Simulation summary

NaLiPtH₄ (space group I4̄m2, no. 119)
functional: PBEsol
remark: doubtful: it includes the strain energy of another functional's geometry
alloy formation enthalpy from the I4/mmm parent compounds Na₂PtH₄ and Li₂PtH₄: 26.64 meV/atom

TiMoN₂ (space group P3̄m1, no. 164)
functional: LDA
V/N: 9.4 A^3/atom

ordered Hf₀.₅Ti₀.₅O₂ (space group P2₁2₁2, no. 18), hafnium-site tantalum, sublattice concentration 1/4
functional: PBE0
remark: doubtful
total magnetic moment per cell: 0.000 μ_B
maximum site-projected spin moment: 0.058 μ_B

NiTi₂ (space group Fm3̄m, no. 225), (111) facet, d_slab = 16.7 Å
functional: PBEsol
mean nearest-neighbor separation: 2.483 Å
slab thickness d between the centres of the outermost atoms: 14.87 Å
min. internuclear distance: 2.472 Å

LaYAl2O6 (space group R32), neutral O vacancy (6-fold site), 40-atom cell
functional: PBEsol
mean outward relaxation of the nearest neighbours around the defect: -0.009 Å
greatest distance moved by any host atom: 0.256 Å

Ti₂CN (space group Pmmn, no. 59), (010) facet, d_slab = 6.4 Å
functional: PBEsol
surface energy: 1.66 J m⁻²

MgHg4S5 (space group I-4m2)
functional: HSE06
theoretical maximum gap around the Fermi energy: 1.019 eV
theoretical HOMO-LUMO gap: 1.019 eV

ZrSn₄S₈Se₂ (space group P3m1, no. 156), tin-site bismuth (site 4 of 4), 25% Bi substitution
functional: PBE+D3(BJ)
unit cell dimension a: 3.718 Å
mean distance between the dopant and its 6 nearest neighbours: 2.773 Å
per-atom volume change ΔV/V_0: 1.293 %

KNaBiNbO₆ (space group F4̄3m, no. 216)
functional: r2SCAN
formation energy per atom: -2.00 eV/atom

rutile (TiO₂), neutral titanium vacancy, supercell of 24 atoms
functional: PBE0
remark: doubtful
theoretical maximum gap around the Fermi energy: 2.152 eV
measured: undoped TiO2 (rutile, P42/mnm): band gap = 3.0 eV

Al3P2As (space group Imm2), Pb substituting for Al (next to 1 As and 3 P), 1 in 15
functional: PBEsol
remark: doubtful: it includes the strain energy of another functional's geometry
substitution energy E_sub: 2.27 eV

HfZrTi₂S₈ (space group P2, no. 3)
functional: WC
remark: doubtful: the gap is so narrow that the bands may be inverted
orientationally averaged effective hole mass (harmonic average): 0.169 m₀

Ba2Bi2O2Se3 (space group C2/m), (010) surface, 4.2 Å film
functional: PBE
remark: doubtful: it includes the strain energy of another functional's geometry
surface energy: 0.39 J m⁻²

B₆N₃As₂P (space group P31m, no. 157), (101̄0) facet, d_slab = 13.4 Å
functional: HSE06
EA: 3.57 eV

alpha-MgH₂, (001) facet, d_slab = 9.0 Å
functional: PBE
EA: 2.05 eV

Li₃Al₂ (space group R3̄m, no. 166), +1% in-plane biaxial strain, (0001)-oriented (pseudocubic {111})
functional: PBEsol
unit cell dimension a: 4.486 Å
length of lattice vector c: 14.09 Å
measured: unstrained Li3Al2 (R-3m): a = 4.508, c = 14.259 Å

rock-salt PbS, (001) facet, d_slab = 12.0 Å
functional: PBEsol
theoretical lowest direct bandgap: 1.108 eV
measured: bulk PbS (rocksalt, Fm-3m): smallest direct gap = 0.41 eV (300 K, direct)

WSiC₂ (space group P3m1, no. 156), neutral tungsten vacancy, supercell of 36 atoms
functional: LDA
density of electronic states g(E) within roughly 0.4 eV on either side of the Fermi level: 0.338 states/eV per atom

Y₂GaAlN₄ (space group P2/m, no. 10), gallium-site lead, sublattice concentration 1/4
functional: PBE
remark: doubtful: it includes the strain energy of another functional's geometry
substitution energy E_sub: 3.41 eV

YSc₄N₅ (space group I4/m, no. 87), (110) facet, d_slab = 5.1 Å
functional: LAK
theoretical lowest direct bandgap: 1.843 eV

Ru2PtNi (space group Cm), (010) surface, 6.6 Å film
functional: MACE-MPA-0 (machine-learned potential)
surface energy: 2.44 J m⁻²

ZrTaC₂ (space group P4/mmm, no. 123), neutral tantalum on the zirconium site, 32 atoms per supercell, pure elements as reference
functional: LAK
remark: doubtful: it includes the strain energy of another functional's geometry
energy of formation: 0.29 eV

zinc-blende BP
functional: MACE-MPA-0 (machine-learned potential)
formation energy per atom: -0.41 eV/atom
measured: formation enthalpy = -115 kJ/mol (give or take 0.024, from β-rhombohedral boron and white phosphorus, at 298 K, by fluorine combustion calorimetry)

InTe (space group R3m), sheet, 2 layers
functional: PET-OMAD-S+D3(BJ) (machine-learned potential)
cleaving energy: 0.52 J m⁻²

Ir₃Pt (space group P6₃/mmc, no. 194), (0001) facet, d_slab = 9.0 Å
functional: LDA
remark: doubtful: it includes the strain energy of another functional's geometry
surface energy: 2.37 J m⁻²

AgAu₇Zn₈ (space group Pm3̄m, no. 221)
functional: PBEsol
remark: doubtful: it includes the strain energy of another functional's geometry
alloy formation enthalpy from the Pm3̄m parent compounds AgZn and AuZn: -2.817 meV/atom

anatase HfO₂ (space group I4₁/amd, no. 141), (001) facet, d_slab = 10.6 Å
functional: PBE
ionization potential (IP): 5.91 eV

W₂Mo, (001) surface slab, about 14 Å thick, with ruthenium in place of the outermost tungsten
functional: LDA
density of electronic states g(E) within roughly 0.2 eV on either side of the Fermi level: 0.761 states/eV per atom

ordered In₀.₅Ga₀.₅N, (112̄0) surface slab, thickness ≈ 8 Å, indices referred to the ordered cell, Bi substituted for the outermost In
functional: PW91
EA: 3.18 eV

cubic K₂SiF₆, (110) facet, d_slab = 8.6 Å
functional: PBEsol
mean nearest-neighbor separation: 1.940 Å
slab thickness d between the centres of the outermost atoms: 7.955 Å
min. internuclear distance: 1.683 Å

cubic PdSe₂, (001) facet, d_slab = 9.4 Å
functional: PBE
mean nearest-neighbor separation: 2.475 Å
slab thickness d between the centres of the outermost atoms: 7.870 Å
min. internuclear distance: 2.402 Å

KLiTa₂O₆ (space group C2, no. 5)
functional: r2SCAN
remark: doubtful: it includes the strain energy of another functional's geometry
formation energy per atom: -2.87 eV/atom